In experiments on Mg2SiO4 (forsterite, Pnma), the band gap is 8.8 eV (298 K, approximate value). We ran hybrid DFT (HSE06) on trigonal Mg2SiO4 in P-3m1, trigonal and found that its computed least direct gap is 6.67 eV.
When tetragonal CaSiAs2 in I-42d, tetragonal is calculated with hybrid DFT (HSE06), the computed least direct gap is 2.08 eV.
We ran hybrid DFT (HSE06) on orthorhombic Cs2Mg3Te4 in Ibam, orthorhombic and found that its computed least direct gap is 3.40 eV.
We ran hybrid DFT (HSE06) on tetragonal LiAlTiO4 in P4_322, tetragonal and found that its computed least direct gap is 4.74 eV.
We ran hybrid DFT (HSE06) on monoclinic NaAl3Si3O11 in Cc, monoclinic and found that its computed least direct gap is 5.47 eV.
When spiroffite-type Co2Te3O8 is calculated with hybrid DFT (HSE06), the computed least direct gap is 4.26 eV, the density is 5.41 g/cm³ and the energy above competing phases is -34 meV/atom.
We ran hybrid DFT (HSE06) on orthorhombic Au2O3 in Fdd2, orthorhombic and found that its computed least direct gap is 2.82 eV.
When Y3GaO6 (Cmc21) is measured, the band gap is 5.49 eV (powder, UV-visible absorption). When Y3GaO6 in Cmc21 is calculated with hybrid DFT (HSE06), the computed least direct gap is 5.57 eV and the computed band gap with spin-orbit coupling is 5.45 eV.
When orthorhombic NiTeO3 in Pnma, orthorhombic is calculated with HSEsol, the computed least direct gap is 3.75 eV, the density is 6.95 g/cm³ and the energy above competing phases is 41 meV/atom.
We ran hybrid DFT (HSE06) on monoclinic Ag2In2SeS3 in C2, monoclinic and found that its computed least direct gap is 1.34 eV.
When Sr5Mn5O13 in P4/m is calculated with hybrid DFT (HSE06), the computed least direct gap is 2.01 eV.
Measurements on PbBi4Te7 (P-3m1) find a band gap of 0.2 eV. When PbBi4Te7 in P-3m1 is calculated with hybrid DFT (HSE06), the computed least direct gap is 0.87 eV.
Experimentally, Hg2GeSe4 (I-4) has an optical gap of 1.17 eV (at an unstated temperature, by diffuse reflectance). When tetragonal Hg2GeSe4 in I-4, tetragonal is calculated with hybrid DFT (HSE06), the computed least direct gap is 1.24 eV.
We ran hybrid DFT (HSE06) on triclinic Sr2Sc2(B2O5)(BO3)2 in P-1, triclinic and found that its computed least direct gap is 6.50 eV.
When Sm2PdO4 in P21/c is calculated with hybrid DFT (HSE06) (remark: 4f levels left out), the computed least direct gap is 1.81 eV.
When monoclinic Pb3AsI3 in P2_1/m, monoclinic is calculated with hybrid DFT (HSE06), the computed least direct gap is 1.00 eV.
When triclinic NiAlTeO6 in P1, triclinic is calculated with r2SCAN+U, the computed least direct gap is 0.44 eV.
When Li2HgGeSe4 (orthorhombic, Pmn21) is measured, the band gap is 2.27 eV. When tetragonal Li2HgGeSe4 in I-42m, tetragonal is calculated with hybrid DFT (HSE06), the computed least direct gap is 1.89 eV and the computed band gap with spin-orbit coupling is 1.76 eV.
When orthorhombic CdSnSbP in I2_12_12_1, orthorhombic is calculated with r2SCAN+rVV10, the computed least direct gap is 0.08 eV.
We ran hybrid DFT (HSE06) on NaMgH3 in Pnma and found that its computed least direct gap is 4.53 eV.
Experimentally, MgO (Fm-3m) has a band gap of 7.8 eV (rock-salt, approximate). We ran hybrid DFT (HSE06) on cubic MgO in Fm-3m, cubic and found that its computed least direct gap is 6.61 eV.
As measured, InAs (F-43m) has a band gap of 0.36 eV. We ran hybrid DFT (HSE06) on zinc-blende InAs in F-43m and found that its computed least direct gap is 0.43 eV.
When brownmillerite Sr2In2O5 in Ima2 is calculated with hybrid DFT (HSE06), the computed least direct gap is 2.31 eV.
When orthorhombic SrBrCl in Pnma, orthorhombic is calculated with hybrid DFT (HSE06), the computed least direct gap is 6.14 eV and the computed band gap with spin-orbit coupling is 6.04 eV.